Computed values

[MS2] NiAs-type NbS [P6_3/mmc, No. 194], under 7.5 GPa: electronic DOS in a window of about ±0.2 eV centered on the Fermi energy = 0.647 states/eV per atom, ⟨v_F⟩ = 5.521 10⁵ m/s
[HSE06 hybrid DFT] Cd3SnSeTe3 [R3m], on the lattice of Mg3SnSeTe3: electronic DOS in a window of about ±0.2 eV centered on the Fermi energy = 0.119 states/eV per atom
[G0W0+BSE] C7H4BrNS [P2_1, No. 4]: ground-state direct-exciton binding energy = 0.888 eV, excitation energy of the lowest-lying bright excitonic state = 3.686 eV, BSE refractive index at 589 nm = 1.889
[PET-OMat-S (machine-learned potential)] Cd4La3CePd8 [R-3m, No. 166] (remark: without LO-TO splitting): highest-frequency Γ mode without LO–TO splitting = 173 cm^-1
[DFT (PBEsol)] T′-La2CuO4: mean atomic volume = 14.0 Å³ per atom; vs experiment: La2CuO4 (Cmce): volume 13.58 Å³/atom (diffraction)
[HSE06 hybrid DFT] LaCsSe2 [R-3m, No. 166]: m_e* = 0.53 m_0
[rVV10] VO2 [Fmm2, No. 42]: net magnetic moment μ = 0.22 μ_B/atom
[HSE06 hybrid DFT] HgCuO [P2_1/m, No. 11], at the lattice parameters of InCuO: computed minimum direct energy gap = 0.818 eV
[r2SCAN meta-GGA] Cd3Zn4SSe6 [Cm]: hole effective mass m_h* harmonically averaged over directions = 0.296 m_0
[r2SCAN meta-GGA] Hf3IrPdIn3 [P-6, No. 174], under biaxial strain of -1% in the (11-20) plane: unit-cell edge length c = 3.280 Å, ρ_calc = 12.44 g/cm³, mean distance to the closest neighbouring atom = 2.795 Å, distance from iridium to the closest atom in its first coordination shell = 2.711 Å, longest Ir–X distance (X = first-shell neighbor) = 3.280 Å, out-of-plane strain ε_⊥ for the (11-20) orientation = 0.967 %
[PBEsol+DMFT] V3Mn4Si [R-3m, No. 166]: largest persistent d-electron local moment in the paramagnet = 0.328 μB, max. instantaneous d moment = 1.899 μB, quasiparticle mass enhancement 1/Z = 1.376
[DFT-LDA] L12 PdCu3 [Pm-3m, No. 221]: electronic DOS in a window of about ±0.2 eV centered on the Fermi energy = 0.394 states/eV per atom, ⟨v_F⟩ = 6.787 10⁵ m/s
[SG4] TaPd6Al [P4/mmm, No. 123], under uniaxial strain of +2% in the [001] direction, other dimensions fixed: electronic DOS in a window of about ±0.2 eV centered on the Fermi energy = 0.118 states/eV per atom, elastic strain energy = 5.321 meV atom⁻¹, longitudinal stress in uniaxial tension (+) or compression (−) = 5.819 GPa
[DFT (PBEsol)] KLiCrO4 [I-4, No. 82], under biaxial strain of +1% in the (001) plane (remark: doubtful): m_e* = 4.47 m_0
[HSE06 hybrid DFT] ordered GeSe0.75Te0.25 [Pm, No. 6], +0.8% uniaxial deformation along [010]: computed bandgap energy = 1.05 eV
[r²SCAN+SOC] ordered Hf0.5Ti2.5C2 [P3m1, No. 156]: mean atomic volume = 12.8 Å³ per atom
[vdW-DF-C09] CF4 phase II (remark: doubtful: it includes the strain energy of another functional's geometry): E_form = -1.90 eV per atom
[DFT (PBEsol)] Ti6CSb [R-3]: mean atomic volume = 15.8 Å³ per atom
[r2SCAN meta-GGA] Au2AsPS8 [P-4]: computed minimum direct energy gap = 0.944 eV
[SevenNet-0 (machine-learned potential)] Zn3ScInSe6 [R3, No. 146]: bulk modulus B_0 = 32 GPa
[MEAM (force field)] CoPt7 [Fm-3m]: wavenumber of the lowest-lying optical phonon at the Brillouin zone centre (negative if imaginary) = 89.37 cm^-1
[vdW-DF-cx] Cs2AgInCl6 double perovskite [Fm-3m]: mean atomic volume = 28.8 Å³ per atom; vs experiment: volume 28.68 Å³/atom (213 K, diffraction)
[MACE-MPA-0 (machine-learned potential)] TaRuCoGa [P-42m, No. 111]: bulk modulus B_0 = 253 GPa
[DFT (PBEsol)] Co2Pt7 [P-31m, No. 162]: electronic DOS in a window of about ±0.2 eV centered on the Fermi energy = 1.142 states/eV per atom, spin polarization near E_F = -37.02 %, max. atomic spin moment m_s = 2.018 μB